First-principles data

We ran hybrid DFT (HSE06) on a neutral Se vacancy in IrGeSe in P-1 (36-atom cell, from the pure elements) (remark: doubtful: it includes the strain energy of another functional's geometry) and found that its formation energy E_f is 3.9 eV.
We ran PET-OMAD-S (machine-learned potential) on a P-for-S substitution (site 1 of 3) in a sheet of ordered ZrS1.5Se0.5 (1 of 18 replaced) and found that its substitution energy is 2.4 eV.
When AgAu2 in Pnma, No. 62 is calculated with HISS, the electronic density of states near the Fermi level (within about 0.4 eV) is 0.207 states/eV per atom.
When a (110)-oriented Ag2YLa surface in Fm-3m, No. 225 (thickness t = 13.0 Å) is calculated with DFT (r2SCAN), the surface energy per unit area is 0.9 J/m2.
We ran PET-OMat-S+D3(BJ) (machine-learned potential) on Ni substituting for Cd in CdP2 in Pna21 (1 in 8) and found that its substitution energy is 0.0 eV.
When Al3Co in P63/mmc, No. 194 is calculated with PBEsol+DMFT, the largest screened d-shell local moment in the paramagnetic phase is 0.038 Bohr magnetons, the maximum equal-time d-shell moment is 1.310 Bohr magnetons and the quasiparticle mass renormalisation is 1.114.
When a (110)-oriented ZnTi2Ge3 surface in Amm2, No. 38 (thickness t = 7.7 Å) is calculated with r2SCAN+D3(BJ), the vacuum work function is 4.3 eV.
We ran DFT (r2SCAN) on a (110)-oriented Ga4Ba3Si2 surface in C2/m, No. 12 (thickness t = 4.0 Å) and found that its vacuum work function is 2.9 eV.
When BiAgF4 in I41md, No. 109 is calculated with DFT-PBEsol, the a-axis lattice constant is 7.670 Å, the c is 7.404 Å, the density ρ is 5.991 g cm⁻³, the avg. NN distance rNN is 2.240 Å and the shortest interatomic distance is 2.168 Å.
We ran mBEEF on a (100)-oriented Sr4SbTe2Cl surface in I4/mmm, No. 139 (thickness t = 16.3 Å) and found that its ionization energy is 3.9 eV.
We ran DFT-PBEsol on a neutral K vacancy in KInSbH in R3m (52-atom cell, from the pure elements) (remark: doubtful) and found that its formation energy E_f is 2.1 eV.
When the (001) surface of V2MnPd8 in C2/m (11.7 Å film) is calculated with DFT (LDA) (remark: doubtful: it includes the strain energy of another functional's geometry), the surface energy per unit area is 2.6 J/m2.
We ran GAM on TaNbFe2Co2Ga2 in P-4m2 and found that its total magnetic moment per atom is 0.3 μB/atom.
We ran DFT (r2SCAN) on the (101) surface of Hf2MnB2 in P4/mbm (4.4 Å film) and found that its electronic density of states near the Fermi level (within about 0.2 eV) is 0.547 states/eV per atom.
We ran DD-RSH-CAM on a B-for-Si substitution in HP-clinoenstatite MgSiO3 (1 of 8 replaced) and found that its computed electronic gap between occupied and empty levels is 6.285 eV, its total spin moment ms of the cell is 1 Bohr magnetons and its largest on-site spin moment is 0.781 Bohr magnetons.
When CuBaO4 in P-1, No. 2 is calculated with HSE12s (remark: doubtful), the directional harmonic mean hole mass ⟨1/mh*⟩⁻¹ is 3.696 m_0.
We ran DFT (LDA) on the (110) surface of W4Mo5 in I4/mmm (6.7 Å film) and found that its vacuum work function is 5.0 eV.
When a Pd-for-Pt substitution in PtTa3 in Pm-3n, No. 223 (1 of 8 replaced) is calculated with hybrid DFT (HSE06), the substitution energy is 1.2 eV.
When a (10-10)-oriented ZnCu2AuY4 surface in R-3m, No. 166 (thickness t = 5.7 Å) is calculated with DFT-PBEsol, the vacuum work function is 3.3 eV.
We ran PET-OMat-S (machine-learned potential) on MnAsS4 in C2/m, No. 12 (remark: doubtful: it includes the strain energy of another functional's geometry) and found that its enthalpy of formation is -0.3 eV per atom.
We ran DFT-PBEsol on a neutral interstitial H atom in CrNb2 in I4/mmm, No. 139 (27-atom simulation cell, Cr-rich chemical potentials) and found that its formation energy E_f is -0.4 eV.
When a Br-for-Se substitution in famatinite-type Cu3AsSe4 (1 of 16 replaced) is calculated with SOGGA, the electronic density of states near the Fermi level (within about 0.4 eV) is 0.421 states/eV per atom.
When a (100)-oriented MgTe surface in P42/mnm, No. 136 (thickness t = 15.5 Å) is calculated with DFT (r2SCAN), the electron affinity is 3.4 eV.
We ran PET-OMat-S (machine-learned potential) on Al4CuAgNi2 in Pmm2, No. 25 and found that its cell volume per atom is 14 Å³/atom.
When a neutral Se vacancy (site 1 of 4) in NbMo2VSe8 in P-6m2, No. 187 (simulation box of 36 atoms) is calculated with PBEsol+DMFT, the largest screened d-shell local moment in the paramagnetic phase is 0.709 Bohr magnetons and the maximum equal-time d-shell moment is 1.928 Bohr magnetons.
We ran DFT (LDA) on a (110)-oriented In2Ag2GeO6 surface in C2/m, No. 12 (thickness t = 9.4 Å) (remark: doubtful: it includes the strain energy of another functional's geometry) and found that its surface energy per unit area is 1.1 J/m2.
We ran sX-LDA on a Sn-for-vanadium substitution in palmierite-type V2Sr3O8 (dopant: Sn, 12.5%) (remark: doubtful: the cells may be in different spin or electronic states, so their differences needn't come from the stated change) and found that its computed maximum bandgap in the neighbourhood of the Fermi energy is 3.301 eV. Measurements on undoped V2Sr3O8 (R-3m) find an optical gap of 3.75 eV (powder, diffuse reflectance edge).
We ran DFT (r2SCAN) on Cu2NbZrSi4 in P4mm, No. 99 and found that its electronic density of states near the Fermi level (within about 0.4 eV) is 0.203 states/eV per atom.
When a Ni-for-Si substitution in ε-FeSi in P213, No. 198 (1 of 16 replaced) is calculated with DFT (r2SCAN) (remark: doubtful: the cells may be in different spin or electronic states, so their differences needn't come from the stated change), the substitution energy is 0.9 eV.
We ran N12 on MoZr2HfC4 in R3m, No. 160 and found that its electronic density of states near the Fermi level (within about 0.2 eV) is 0.246 states/eV per atom.
We ran hybrid DFT (HSE06) on K16Au4TeCl11 in I4/mmm (remark: doubtful: the run may have ended in a false, metastable or unconverged electronic or spin state) and found that its computed maximum bandgap in the neighbourhood of the Fermi energy is 3.302 eV and its computed electronic gap between occupied and empty levels is 0.000 eV.
When a (010)-oriented ordered InGa0.5Al0.5S3 surface in C2/c, No. 15 (thickness t = 7.8 Å) is calculated with r2SCAN+rVV10, the computed bandgap energy is 1.4 eV.